AgAsSe2 (R-3m): calculated and measured properties

### Volume
| source | value | notes |
|---|---|---|
| PBE+D3 | 20.81 Å³/atom | calculated |
| revTPSS | 21.02 Å³/atom | calculated |
| revPBE | 22.43 Å³/atom | calculated |
| rVV10 | 22.59 Å³/atom | calculated |
| LDA | 20.14 Å³/atom | calculated |
| PBE | 21.83 Å³/atom | calculated |
| HSE06 | 21.48 Å³/atom | calculated |
| r2SCAN | 21.43 Å³/atom | calculated |
| RPBE | 22.68 Å³/atom | calculated |
| PET-OMat-S (machine-learned potential) | 21.84 Å³/atom | calculated |
| PBEsol | 20.56 Å³/atom | calculated |
| PBE0 | 21.49 Å³/atom | calculated |
| revPBE+D3 | 20.38 Å³/atom | calculated |
| r²SCAN+D3(BJ) | 20.98 Å³/atom | calculated |
| expt. | 22.54 Å³/atom | diffraction |

### Lattice constant c
| source | value | notes |
|---|---|---|
| r2SCAN | 19.6 Å | calculated |
| optB88-vdW | 19.62 Å | calculated |
| LDA | 18.76 Å | calculated |
| PBE | 19.67 Å | calculated |
| PBE0 | 19.77 Å | calculated |
| B3LYP | 20.27 Å | calculated |
| r²SCAN+D4 | 19.49 Å | calculated |
| HSE06 | 19.74 Å | calculated |
| rVV10 | 19.82 Å | calculated |
| LAK | 20.36 Å | calculated |
| r²SCANh | 19.64 Å | calculated |
| BEEF-vdW | 20.08 Å | calculated |
| PBEsol | 19.05 Å | calculated |
| RPBE | 20.11 Å | calculated |
| expt. | 20.376 Å | diffraction |

### Lattice constant a
| source | value | notes |
|---|---|---|
| revPBE+D3 | 3.842 Å | calculated |
| PBE0 | 3.881 Å | calculated |
| SCAN | 3.885 Å | calculated |
| PBE | 3.921 Å | calculated |
| BLYP | 4.02 Å | calculated |
| r²SCAN+rVV10 | 3.877 Å | calculated |
| BEEF-vdW | 3.955 Å | calculated |
| LDA | 3.84 Å | calculated |
| r2SCAN | 3.892 Å | calculated |
| PBEsol | 3.868 Å | calculated |
| optB86b-vdW | 3.903 Å | calculated |
| HSE06 | 3.874 Å | calculated |
| HSE06+D3 | 3.825 Å | calculated |
| PBE+D3 | 3.87 Å | calculated |
| expt. | 3.915 Å | diffraction |